{"formula": "Mg2Zn5Te7", "sg": "Imm2", "case": "neutral Te vacancy (site 2 of 4), 28-atom cell", "xc": "DFT-HSE06", "computed widest gap near the Fermi level [eV]": 2.163, "computed gap between filled and empty levels [eV]": 2.163}
{"formula": "In2S3", "sg": "R-3c", "xc": "PBEsol+SOC", "computed widest gap near the Fermi level [eV]": 0.339, "computed gap between filled and empty levels [eV]": 0.339, "measured": "In2S3 (β, I41/amd): band gap = 2.0 eV (direct)"}
{"formula": "MgCdZn2O4", "sg": "P2/m", "case": "neutral O vacancy (next to 1 Cd, 2 Mg and 3 Zn), 32-atom cell", "xc": "GW (G₀W₀@PBEsol)", "computed widest gap near the Fermi level [eV]": 1.999, "computed gap between filled and empty levels [eV]": 1.999}
{"formula": "Cs2LiMnO4", "sg": "No. 36", "case": "Re_Mn, substitution level 1/4", "xc": "AK13", "computed widest gap near the Fermi level [eV]": 1.446, "computed gap between filled and empty levels [eV]": 1.446}
{"formula": "ThTl2Au2Te4", "sg": "No. 12", "case": "Cd_Tl, substitution level 1/8", "xc": "DFT-HSE06", "remark": "doubtful", "computed widest gap near the Fermi level [eV]": 0.305, "computed gap between filled and empty levels [eV]": 0.000}
{"formula": "Hf2WIrO8", "sg": "No. 65", "case": "B_i^{0}, 24-atom supercell", "xc": "DFT-HSE06", "computed widest gap near the Fermi level [eV]": 0.326, "computed gap between filled and empty levels [eV]": 0.000}
{"formula": "Ba3Mn3Zn3Se8S", "sg": "No. 12", "case": "near configuration", "xc": "DFT-HSE06", "remark": "not the ground state", "computed widest gap near the Fermi level [eV]": 2.120, "computed gap between filled and empty levels [eV]": 2.120, "net spin moment of the cell [μB]": 30, "largest spin moment on one atom [μB]": 4.673, "interaction energy of the pair (negative for attraction) [eV]": -0.016}
{"formula": "In5AlAs6", "sg": "P31m", "xc": "DFT-HSE06", "computed widest gap near the Fermi level [eV]": 0.767, "computed gap between filled and empty levels [eV]": 0.767}
{"formula": "orthorhombic perovskite SrSnO3", "sg": "No. 62", "case": "Y_Sr, substitution level 1/8", "xc": "DFT-HSE06", "computed widest gap near the Fermi level [eV]": 3.304, "computed gap between filled and empty levels [eV]": 0.000, "measured": "undoped SrSnO3 (perovskite, Pnma): optical gap = 4.06 eV"}
{"formula": "SnGe2SiO8", "sg": "Cmmm", "case": "neutral Sn-on-Ge antisite, 24-atom cell", "xc": "BLYP+D3", "computed widest gap near the Fermi level [eV]": 1.962, "computed gap between filled and empty levels [eV]": 1.962}
{"formula": "paratellurite (TeO2)", "case": "Ru_Te, substitution level 1/8", "xc": "RS-DDH", "computed widest gap near the Fermi level [eV]": 2.184, "computed gap between filled and empty levels [eV]": 2.184, "net spin moment of the cell [μB]": 2, "largest spin moment on one atom [μB]": 1.565, "measured": "undoped TeO2 (α, P41212): optical gap = 3.75 eV"}
{"formula": "okayamalite (Ca2B2SiO7)", "xc": "DFT-HSE06", "computed widest gap near the Fermi level [eV]": 7.753, "computed gap between filled and empty levels [eV]": 7.753}
{"formula": "CrBO4", "sg": "No. 82", "xc": "DFT-HSE06", "remark": "doubtful", "computed widest gap near the Fermi level [eV]": 2.438}
{"formula": "SrY2Te4", "sg": "No. 10", "case": "V_Y^{0} (site 2 of 2), 28-atom supercell", "xc": "DFT-HSE06", "remark": "doubtful: a hybrid seldom loses a moment, so this one has probably kept a false state from its start", "computed widest gap near the Fermi level [eV]": 1.523, "computed gap between filled and empty levels [eV]": 0.000, "net spin moment of the cell [μB]": 0.000, "largest spin moment on one atom [μB]": 0.000}
{"formula": "AgTlSn2Cl6", "sg": "P1", "xc": "DFT-HSE06", "computed widest gap near the Fermi level [eV]": 3.938, "computed gap between filled and empty levels [eV]": 3.938}
{"formula": "HfZrO4", "sg": "No. 88", "case": "V_Hf^{0}, 24-atom supercell", "xc": "MS2", "computed widest gap near the Fermi level [eV]": 3.735, "computed gap between filled and empty levels [eV]": 0.000}
{"formula": "Sc2S3", "sg": "P-1", "case": "I substituting for S (site 2 of 6), 1 in 24", "xc": "DFT-HSE06", "computed widest gap near the Fermi level [eV]": 2.122, "computed gap between filled and empty levels [eV]": 0.000, "measured": "Sc2S3 (Fddd): optical gap = 2.53 eV (at an unstated temperature, by diffuse reflectance, on a powder)"}
{"formula": "MgMnTeO6", "sg": "No. 149", "case": "Mn_i^{0}, 27-atom supercell", "xc": "DFT-HSE06", "remark": "not the ground state", "computed widest gap near the Fermi level [eV]": 1.620, "computed gap between filled and empty levels [eV]": 0.000, "net spin moment of the cell [μB]": 10, "largest spin moment on one atom [μB]": 2.982}
{"formula": "BaMnZnF6", "sg": "No. 149", "case": "Xe_i^{0}, 27-atom supercell", "xc": "evGW0@r²SCAN", "computed widest gap near the Fermi level [eV]": 6.529, "computed gap between filled and empty levels [eV]": 6.529}
{"formula": "CeH2P2O6", "case": "isolated sheet", "xc": "DFT-PBEsol", "computed widest gap near the Fermi level [eV]": 1.527, "computed gap between filled and empty levels [eV]": 1.527}
{"formula": "Rb2OsF2Cl4", "sg": "No. 12", "case": "V_Cl^{0}, 36-atom supercell", "xc": "TPSSh", "remark": "doubtful", "computed widest gap near the Fermi level [eV]": 0.784}
{"formula": "LiC2H3O5", "sg": "P1", "case": "N substituting for O (site 4 of 5), 1 in 20", "xc": "DFT-r2SCAN", "computed widest gap near the Fermi level [eV]": 3.127, "computed gap between filled and empty levels [eV]": 0.312}
{"formula": "Mg2Cd2Zn3O7", "sg": "No. 160", "case": "V_Mg^{0} (site 1 of 2), 42-atom supercell", "xc": "DD-RSH-CAM", "remark": "doubtful", "computed widest gap near the Fermi level [eV]": 1.002}
{"formula": "InAl5P4Sb2", "sg": "No. 1", "case": "As_P (site 2 of 4), substitution level 1/12", "xc": "DFT-HSE06", "computed widest gap near the Fermi level [eV]": 1.244, "computed gap between filled and empty levels [eV]": 1.244}
{"formula": "Zn7S4Se3", "sg": "R3", "case": "P substituting for Se, 1 in 6", "xc": "DFT-PBEsol", "computed widest gap near the Fermi level [eV]": 1.647, "computed gap between filled and empty levels [eV]": 0.000}
{"formula": "MgInBr3", "sg": "No. 62", "xc": "DFT-r2SCAN", "computed widest gap near the Fermi level [eV]": 2.306, "computed gap between filled and empty levels [eV]": 2.306}
{"formula": "SrCuTeF", "sg": "No. 129", "case": "Y_Sr, 25% Y-doped", "xc": "DD-RSH-CAM", "computed widest gap near the Fermi level [eV]": 1.454, "computed gap between filled and empty levels [eV]": 0.926, "net spin moment of the cell [μB]": 1, "largest spin moment on one atom [μB]": 0.366}
{"formula": "Bi2O2Te", "sg": "No. 139", "xc": "DFT-HSE06", "computed widest gap near the Fermi level [eV]": 0.290, "computed gap between filled and empty levels [eV]": 0.290}
{"formula": "Ag2HPS4", "sg": "No. 1", "xc": "r²SCAN+D3(BJ)-ATM", "computed widest gap near the Fermi level [eV]": 2.278, "computed gap between filled and empty levels [eV]": 2.278}
{"formula": "CoPSe", "sg": "No. 29", "case": "S_P, substitution level 1/8", "xc": "DFT-r2SCAN", "computed widest gap near the Fermi level [eV]": 0.940, "computed gap between filled and empty levels [eV]": 0.000}
{"formula": "InGa3Te3Se", "sg": "No. 156", "xc": "r²SCAN+rVV10", "computed widest gap near the Fermi level [eV]": 0.735, "computed gap between filled and empty levels [eV]": 0.735}
{"formula": "Al13Ge2P10Sb5", "sg": "No. 5", "case": "far configuration", "xc": "HISS", "remark": "doubtful", "computed widest gap near the Fermi level [eV]": 0.705}